Ga5P4As in R3m
functional: SevenNet-l3i5+D3(BJ) (machine-learned potential)
V/N: 20.6 A^3/atom

monoclinic BaPbZr$_{2}$O$_{6}$ in Cm, No. 8
functional: DFT (r2SCAN)
V/N: 14.8 A^3/atom

orthorhombic MgZn$_{4}$O$_{5}$ in Imm2, No. 44, +2.4% uniaxial strain along [010], other dimensions held
functional: DFT (r2SCAN)
remark: doubtful
hole effective mass (harmonic mean over directions): 0.708 mₑ

lithium tetrabromoaluminate, nanosheet
functional: DFT (PBE)
electron affinity (EA): 3.63 eV

cubic gallium arsenide in F-43m, No. 216, on the lattice of GaP
functional: PBE0
calculated VBM–CBM gap: 2.52 eV
observed: unstrained GaAs (F-43m): band gap = 1.43 eV (bulk)

tetragonal MnAuSb in P4/nmm, No. 129
functional: r²SCAN+rVV10
remark: not the ground state
calculated VBM–CBM gap: 0.00 eV

hexagonal NbAl$_{2}$ in P6/mmm, No. 191
functional: DFT (PBEsol)
elastic Debye temperature θ$_{D}$: 465.4 K

ZnGe$_{2}$O$_{3}$, nanosheet
functional: DFT (PBE)
hole effective mass (harmonic mean over directions): 3.299 mₑ

W2MoSe9 in P-3m1
functional: AM05
heat of formation: 0.24 eV atom⁻¹

tetragonal PbAlS$_{2}$F in P4/mmm, No. 123, +6.75% shear strain between [001] and [100]
functional: PET-MAD-S 1.6 (machine-learned potential)
wavenumber of the lowest-lying optical phonon at the Brillouin zone centre (negative if imaginary): -49.52 1/cm

Cd3Mg4S4Se3 in R3m, +2.4% biaxial strain in the (11-20) plane, other dimensions held
functional: DFT (PBEsol)
average nearest-neighbour interatomic distance: 2.535 Å
shortest Se–neighbor distance in the first coordination shell: 2.582 Å
distance from selenium to the furthest atom in its first coordination sphere: 2.679 Å

pyrochlore lanthanum dititanate in Fd-3m, No. 227
functional: DFT (LDA)
V/N: 12.4 A^3/atom
observed: La2Ti2O7 (P21): volume = 12.65 Å³/atom (diffraction)

hcp iron, +1.5% biaxial strain in the (0001) plane, other dimensions held
functional: MEAM (force field)
strain energy: 6.153 meV per atom
average in-plane normal stress (+ tensile, − compressive): 5.339 GPa

tetragonal barium hydride iodide in P4/nmm, No. 129, +2.25% shear strain between [100] and [001]
functional: PET-OMAD-S+D3(BJ) (machine-learned potential)
strain energy: 0.829 meV per atom
shear stress: 0.456 GPa

trigonal Cd$_{2}$SSe in P3m1, No. 156
functional: WC
calculated minimum vertical band gap: 0.529 eV

trigonal GeSSe in P3m1, No. 156
functional: PET-MAD-S 1.6+D3(BJ) (machine-learned potential)
bulk elastic modulus: 39 GPa

Heusler AlTaRu$_{2}$ in Fm-3m, No. 225
functional: SCAN
remark: doubtful: the gap is so narrow that the bands may be crossed or inverted
calculated minimum vertical band gap: 0.515 eV

trigonal Ta$_{2}$Zr$_{3}$MoC$_{6}$ in P3m1, No. 156
functional: PET-OMAD-S (machine-learned potential)
heat of formation: -0.73 eV atom⁻¹

trigonal In$_{5}$Ga$_{3}$Se$_{6}$S$_{2}$ in P3m1, No. 156, +0.8% uniaxial strain along [0001]
functional: PET-MAD-S 1.6+D3(BJ) (machine-learned potential)
strain energy: 0.206 meV per atom
uniaxial tensile stress (negative in compression): 0.301 GPa

wurtzite SiGe in P63mc
functional: GFN1-xTB (tight binding)
wavenumber of the lowest-lying optical phonon at the Brillouin zone centre (negative if imaginary): 62.11 1/cm

trigonal Ca$_{3}$Zn$_{2}$CdS$_{3}$Se$_{3}$ in P31m, No. 157
functional: DFT (PBEsol)
heat of formation: -1.23 eV atom⁻¹

HfSn3Se8 in Pm-3m
functional: LAK
electronic DOS in a window of about ±0.4 eV centered on the Fermi energy: 0.726 states/eV per atom

monoclinic Mg$_{2}$Cd$_{3}$SeTe$_{4}$ in Cm, No. 8, +3% uniaxial strain along [010]
functional: DFT (PBE)
unit-cell edge length a: 23.82 Å
cell parameter along the b axis: 4.728 Å
c-axis length: 6.310 Å
density: 4.726 g/cm3
average nearest-neighbour interatomic distance: 2.770 Å
shortest Cd–neighbor distance in the first coordination shell: 2.713 Å

cubic Mn$_{6}$Co$_{16}$Ge$_{7}$ in Fm-3m, No. 225
functional: DFT (PBE)
unit-cell edge length a: 11.35 Å

MgZnSi2O6 in Cm, on the lattice of MgZnGe2O6
functional: HSE06@PBE
calculated VBM–CBM gap: 5.16 eV

orthorhombic Ag$_{3}$Cu$_{3}$Sn$_{2}$ in Pmm2, No. 25, at 5 GPa
functional: DFT (PBEsol)
electronic DOS in a window of about ±0.2 eV centered on the Fermi energy: 0.263 states/eV per atom

tetragonal AgCuAl$_{4}$ in P4/mmm, No. 123
functional: SevenNet-l3i5 (machine-learned potential)
bulk elastic modulus: 85 GPa

face-centered cubic lanthanum
functional: PET-OMat-S (machine-learned potential)
bulk elastic modulus: 21 GPa
observed: bulk modulus = 23.1 GPa (fcc)

YNbO4 in P2/c, started as P2/c
functional: MACE-MPA-0 (machine-learned potential)
V/N: 12.7 A^3/atom
observed: YNbO4 (C2/c): volume = 12.22 Å³/atom (diffraction)

diamond cubic Si in Fd-3m
functional: GFN1-xTB (tight binding)
remark: without LO-TO splitting
ω$_{max}$(Γ): 440 1/cm
observed: highest zone-centre phonon = 520.4 cm⁻¹ (diamond cubic, Raman spectroscopy)

Ru3CoAl6 in P3m1, +0.5% uniaxial strain along [1-100]
functional: DFT (PBEsol)
unit-cell edge length a: 4.141 Å
c-axis length: 10.02 Å
density: 5.867 g/cm3
average nearest-neighbour interatomic distance: 2.470 Å
shortest Ru–neighbor distance in the first coordination shell: 2.460 Å
distance from ruthenium to the furthest atom in its first coordination sphere: 2.852 Å

trigonal ZrSeS in P3m1, No. 156
functional: PBE+D3(BJ)
calculated VBM–CBM gap: 0.49 eV
observed: ZrSeS (P-3m1): band gap = 1.46 eV (single crystal, n-type, approximate)